In<sub>2</sub>Ag<sub>7</sub>Mg<sub>3</sub> [I4/mmm, No. 139] by r²SCAN → ρ 8.00 g/cm^3, signed distance to the hull of all other phases (positive above) 2 meV/atom, cohesive energy per atom 2.65 eV atom⁻¹, N(E<sub>F</sub>) 0.22 per eV per atom
NaAlTe2 [I4/mcm], (110) surface by r²SCAN (remark: may be polar) → surface energy γ 0.7 J/m^2
In3GaO6 [Ia-3] by HSE → computed band-gap energy 2.8 eV
AgCd2InSe4 [I-42m] by r²SCAN+rVV10 → incompressibility 54 GPa
Sc<sub>3</sub>YO<sub>6</sub> [Ia-3, No. 206] by r²SCAN → ρ 4.21 g/cm^3, signed distance to the hull of all other phases (positive above) 32 meV/atom, cohesive energy per atom 7.14 eV atom⁻¹
PuNiC2 [Amm2] by r²SCAN → maximum local magnetic moment 4.69 Bohr magnetons, magnetisation μ<sub>0M</sub> 0.00 T, Fermi-level spin polarization magnitude 0.00 %, energetic preference for ferromagnetism over the lowest-lying alternative ordering -20 meV per magnetic atom
Ga2MoO6 [Pbcn] by G0W0 from r²SCAN, before the exciton → computed G0W0 band gap without excitonic effects 3.27 eV
Sm<sub>2</sub>Te<sub>5</sub> [Cmcm, No. 63] by r²SCAN+rVV10 → ρ 7.34 g/cm^3, signed distance to the hull of all other phases (positive above) 1 meV/atom, N(E<sub>F</sub>) 0.16 per eV per atom
Tl<sub>11</sub>MgCs [C2/m, No. 12] by r²SCAN+rVV10 → shear modulus G 9 GPa, Young's modulus (Y) 24 GPa
CeAuZn [Pnma] by r²SCAN → incompressibility 73 GPa
TaCuO<sub>3</sub> [R-3c, No. 167] by DD-RSH-CAM with spin-orbit coupling → offset of the lowest direct gap above the band gap calculated with DD-RSH-CAM 0.03 eV
Ni<sub>2</sub>Sc<sub>3</sub>Si<sub>3</sub> [Cmcm, No. 63] by r²SCAN → shear modulus G 82 GPa, Young's modulus (Y) 203 GPa
ordered Hf<sub>0.25</sub>Ti<sub>0.75</sub>N [Pm-3m, No. 221] by r²SCAN-L → formation enthalpy -1.8 eV atom⁻¹
Sn<sub>3</sub>BaS<sub>4</sub> [Pm, No. 6] by HSE06+D3 → computed band-gap energy 1.1 eV
MgB<sub>2</sub>C<sub>2</sub> [Pnnm, No. 58], (0 0 1) face by band alignment in G0W0 (on r²SCAN's bands) → E<sub>vac</sub> − E<sub>VBM</sub> at the G0W0 level 5.51 eV, electron affinity from one-shot GW 3.16 eV
delafossite NbCuN<sub>2</sub> by HSE06 with spin-orbit coupling where it matters, over all directions → electron effective mass 0.40 mₑ
AlCoFe<sub>2</sub> [F-43m, No. 216] by r²SCAN → ρ 7.04 g/cm^3, signed distance to the hull of all other phases (positive above) 69 meV/atom, cohesive energy per atom 4.63 eV atom⁻¹, N(E<sub>F</sub>) 0.80 per eV per atom
L21 AlCrCo<sub>2</sub> by r²SCAN → Fermi velocity (RMS average) 2.63 10⁵ m/s, ħω_p,a 2.87 eV, ω<sub>p</sub>,b 2.87 eV, Drude plasma frequency for E ∥ c 2.87 eV
hexagonal CrSi<sub>2</sub>, (0001) face, NM calculation by DFT-LDA → surface energy γ 2.2 J/m^2
Ta<sub>2</sub>Cu<sub>3</sub>Tl<sub>3</sub>S<sub>8</sub> [C2, No. 5], (1 0 0) face by r²SCAN → surface energy γ 0.1 J/m^2
HfNF [R-3m, No. 166] by HSE → computed band-gap energy 3.6 eV
Al<sub>2</sub>SrSi<sub>2</sub> [P-3m1, No. 164], (10-11) face by RPBE → DFT-RPBE adsorption energy E<sub>ads</sub> of Cl -1.277 eV
Ga<sub>2</sub>Si<sub>2</sub>O<sub>7</sub> [C2/c, No. 15], (1 0 -1) face by r²SCAN → IP 8.6 eV
ZrSiS [P4/nmm], (001) surface, slab: large by the study of adsorption in HSE06 (starting from r²SCAN's structures) → N adsorption energy (HSE06) 1.73 eV
CNSF<sub>5</sub> [Pnma, No. 62] by DD-r²SCANH → DD-r²SCANH E<sub>g</sub>(min. direct) − E<sub>g</sub>(fundamental) 0.00 eV
Nd5AsS4 [I4/mmm] by r²SCAN → shear modulus G 44 GPa, Young's modulus (Y) 114 GPa
ScYO<sub>3</sub> [Ibca, No. 73] by r²SCAN → ion-clamped dielectric constant (r²SCAN) 4.02
ZrNiGe2 [P4/nmm] by r²SCAN → shear modulus G 81 GPa, Young's modulus (Y) 202 GPa
beta-AlLuB<sub>4</sub> by r²SCAN → ρ 6.95 g/cm^3, signed distance to the hull of all other phases (positive above) -39 meV/atom, cohesive energy per atom 5.98 eV atom⁻¹, N(E<sub>F</sub>) 0.11 per eV per atom
Al<sub>2</sub>Cu<sub>2</sub>TeS<sub>3</sub> [C2, No. 5], point defect Se<sub>i</sub> by the study of a defect (r²SCAN, against HSE06's band edges) → defect formation energy (DFE) with E<sub>F</sub> at the center of the band gap, under defect-favoring growth conditions 2.61 eV, midgap interstitial formation energy E<sub>form</sub> relative to the elemental phase 1.93 eV
rock-salt BiSm, (1 0 0) face by r²SCAN+rVV10 → electron work function 4.0 eV
rock-salt LiF by r²SCAN+rVV10 → mean atomic volume 8 Å³/atom [expt.: volume 8.17 Å³/atom (diffraction)]